Calculated properties

Q: What does GGA-PBEsol give for antiperovskite SrPt3P?
A: The phonon-limited electrical resistivity at 300 K in the lowest-resistivity direction is 57.42 uOhm cm, the electrical resistivity anisotropy ratio (max/min) is 1.53, the electron-phonon resistivity at 77 K in the Ziman approximation is 16.59 uOhm cm, the phonon-limited TCR at 300 K is 0.344 % per K, the Drude relaxation time at 300 K is 4.9 fs and the DFT-PBEsol intraband plasma frequency is 3.66 eV.

Task: estimate the r²SCAN result for Ba1 Br2 Cl4 (I422).
Answer: E_f -1.22 eV/atom

Q: What does r²SCAN give for Ag16O5 (P-42m)?
A: The minimum directional plasma frequency is 0.08 eV, the highest Drude plasma frequency along any direction is 2.27 eV, the RMS Fermi velocity vF,rms is 6.48 10⁵ m/s, the ρ0λ is 104.9 10⁻¹⁶ Ω m², the resistivity times electron mean free path along the axis where the product is smallest is 70.0 10⁻¹⁶ Ω m² and the spin polarization of the current (negative for minority spin) is 0.0 %.

Task: estimate the r²SCAN result for Be1 Hf2 Si1 Te1 (P-6m2).
Answer: ρ(300 K) 19.7 uOhm cm

Q: What does r²SCAN give for Bi1 Hf3 (I4/mmm)?
A: The E_f is -0.04 eV/atom.

Task: estimate the r²SCAN result for Tl2LuSbS4 (R-3m).
Answer: calculated Eg 0.72 eV

Task: estimate the r2SCAN+rVV10 result for ordered Rb0.5K0.5Br (Fm-3m).
Answer: calculated Eg 4.83 eV

Task: estimate the G0W0 from r2SCAN result for KGeClF2 (P21/m) (start: r²SCAN).
Answer: lowest direct Eg^QP (G0W0 from r2SCAN) 6.28 eV and minimum direct gap minus fundamental gap from G0W0 on top of r2SCAN 0.04 eV

Task: estimate the r²SCAN result for Zr4PdP (P4/mcc).
Answer: magnetization M 0.00 μ_B/atom

Task: estimate the r²SCAN result for GaAl7 (P4/mmm).
Answer: magnetization M 0.00 μ_B/atom

Q: What does an optimally tuned hybrid with spin-orbit coupling give for Cu1 O2 Rh1 (P6_3/mmc)?
A: The calculated Eg is 2.43 eV.
Experiment gives Cu1 O2 Rh1 (R-3m) an optical gap of 1.9 eV (roughly, at an unstated temperature, by diffuse reflectance, on a powder).

Task: estimate the r2SCAN+D4 result for BiO(IO3) (P21/c).
Answer: bulk elastic modulus 64 GPa

Task: estimate the r2SCAN, from the optical spectrum result for Cu3MgS8 (C2/m).
Answer: conduction-electron plasma energy 3.64 eV

Task: estimate the r2SCAN+rVV10 result for gallium(III) selenide (R-3m).
Answer: volume per atom 21.7 Å3/atom
In experiments on Ga2Se3 (Cc), the volume is 24.56 Å³/atom (diffraction).

Q: What does HSE give for sodium aurate (C2/m) (remark: without LO-TO splitting)?
A: The top zone-centre optical mode is 604 cm⁻¹.

Q: What does r²SCAN give for Ge1 N2 Si1 Ti4 (P-6m2)?
A: The ρ is 5.30 g/cm3, the energy relative to competing phases is 48 meV atom⁻¹ and the total density of states (TDOS) at EF is 0.42 per eV per atom.